Q: What does r2SCAN+U give for LiCoCrO3 (lithium cobalt chromium oxide) in C2/m?
A: The largest site-resolved magnetic moment is 2.61 Bohr magnetons, the volume magnetization μ0M is 1.29 T and the FM stabilisation energy against the most favourable competing order is 7 meV per magnetic atom.

Task: estimate the r2SCAN+rVV10 result for C2H4O3Se in P-1.
Answer: mass density 2.50 g/cm³ and atomization energy per atom 4.04 eV atom⁻¹

Q: What does r²SCAN give for AcSI in P4/nmm?
A: The net spin moment is 0.00 μ_B/atom.

Task: estimate the r²SCAN result for Eu2OsH6 in P63mc.
Answer: calculated band-gap energy 0.63 eV

Q: What does HSE give for MgPd3S6 (magnesium palladium sulfide) in C2/m?
A: The calculated band-gap energy is 0.95 eV.

Q: What does r²SCAN give for the Zr-Ti-Zn compound Zr3Ti2Zn3 in P63/mcm?
A: The formation energy from the elements is -0.20 eV atom⁻¹.

Task: estimate the r²SCAN result for body-centered tetragonal Li3BN2.
Answer: formation energy from the elements -0.96 eV atom⁻¹
In the lab, Li3BN2 (P42/mnm) shows a formation enthalpy of -534.5 kJ/mol (high-temperature oxide melt drop solution calorimetry).

Task: estimate the HSE result for tetragonal NaTaO3.
Answer: calculated Eg (direct) 4.20 eV
Measurements on NaTaO3 (orthorhombic perovskite, Pnma) find a band gap of 4.0 eV.